(3 2 1) Ca₃B₂N₄ surface in Pm-3m, no. 221 by r²SCAN+rVV10 (remark: perhaps lowered by a distortion) => surface energy 1.45 J/m²
SnKBr₃ in Pnma, no. 62, K-site vacancy by a hydrogen-like model (on r²SCAN's band mass) (remark: a hydrogen-like estimate) => defect's acceptor level, above the valence-band top 0.00 eV, defect's deepest level, from the nearer band edge 0.00 eV
Zr₂LaN₃ in Immm, no. 71 by PBEsol => volume 14.3 Å³ per atom
(2 1 0) Sn₂ZnCdN₄ surface in Pc, no. 7 by r²SCAN+rVV10 => surface energy 1.71 J/m²
Ag₃Rb₂CsSb₂ in R-3m, no. 166 by r²SCAN+rVV10 => density 5.37 g/cm³, energy above competing phases -15 meV/atom, cohesive energy 2.60 eV/atom
(1 1 0) CdCo₃N surface in Pm-3m, no. 221 by r²SCAN => work function 4.47 eV
Pt₈Rh₄Li₆Ge₃Si₃ in C2/m, no. 12 by r²SCAN => magnetic moment 0.00 μB per atom
Zr2Se3 in Fddd by r²SCAN+rVV10 => magnetic moment 0.00 μB per atom
Os₃Pr₂ in Immm, no. 71 by r²SCAN+rVV10 => volume 21.8 Å³ per atom
Al₂Ru₂Nd₂B in I4/mmm, no. 139 by r²SCAN => volume 19.6 Å³ per atom
Pd₂Ta in I4/mmm, no. 139 by r²SCAN => density 13.81 g/cm³, energy above competing phases 7 meV/atom, cohesive energy 5.83 eV/atom, states at Fermi level 0.41 per eV per atom
Pt₄HgTe₃ in R-3m, no. 166 by r²SCAN => shear modulus 11 GPa, Young's modulus 31 GPa
GaNdSrO₄ in Aem2, no. 39 by HSEsol (remark: 4f moments left out) => magnetic moment 0.00 μB per atom
InLaTe in P4/nmm, no. 129, spin-unpolarized by r²SCAN+rVV10 => density 6.80 g/cm³, cohesive energy 4.36 eV/atom, states at Fermi level 0.536 per eV per atom
InHf₂₀C₁₆Sb₈ in P-3m1, no. 164 by r²SCAN+rVV10 => formation energy -0.91 eV per atom
Cu₃Rh₈ in R-3m, no. 166 by r²SCAN => theoretical band gap 0.00 eV
BeHfSi in P6₃/mmc, no. 194 by r²SCAN => volume 14.0 Å³ per atom
Ti₂Pr₂O₅S₂ in I4/mmm, no. 139 by r²SCAN (remark: 4f moments left out) => magnetic moment 0.00 μB per atom
Tm2Ti2O7 in Fd-3m by HSE06 => volume 11.3 Å³ per atom
Cs4Cd6S9 in P1, neutral Cd vacancy by r²SCANh => change of the net moment by a vacancy 0.00 μB
Zr₅Rb₄O₁₂ in R-3, no. 148 by r²SCAN+rVV10 => volume 16.3 Å³ per atom
(0 1 0) ScH₂Br surface in Pca2₁, no. 29 by r²SCAN => surface energy 0.03 J/m²
Ni₈Fe₉Te₄ in P4/m, no. 83 by r²SCAN => formation energy 0.00 eV per atom
Ca3Al2As2P2 in C2/c, carriers: holes by HSE06 with spin-orbit coupling where it matters, averaged at 300 K, over all directions => mean hole mass in HSE06 0.38 mₑ
W₃Ni₂CaBa₆O₁₈ in I4/m, no. 87 by r²SCAN => largest atomic moment 1.67 μB, magnetisation 0.00 T, lead of parallel spins over the best other order -15 meV per magnetic atom
(10-10) TaRbO₃ surface in P6₃/mmc, no. 194 by r²SCAN => surface energy 0.51 J/m²
OsAsP in P21/c by r²SCAN => volume 15.9 Å³ per atom
IrNa₂N in Immm, no. 71 by r²SCAN => density 5.91 g/cm³, energy above competing phases -154 meV/atom, cohesive energy 3.74 eV/atom, states at Fermi level 0.18 per eV per atom
CuDyPbSe₃ in Pnma, no. 62 by r²SCAN => volume 24.3 Å³ per atom
Sn₂MgO₅ in Cmcm, no. 63 by r²SCAN => formation energy -2.10 eV per atom
scheelite-type BaMoO4 in I41/a by r²SCAN => volume 16.8 Å³ per atom; vs lab value: volume 16.67 Å³/atom (298 K, diffraction)
Al₄CoSr in Cmcm, no. 63 by r²SCAN => density 3.78 g/cm³, energy above competing phases 154 meV/atom, cohesive energy 3.72 eV/atom, states at Fermi level 0.43 per eV per atom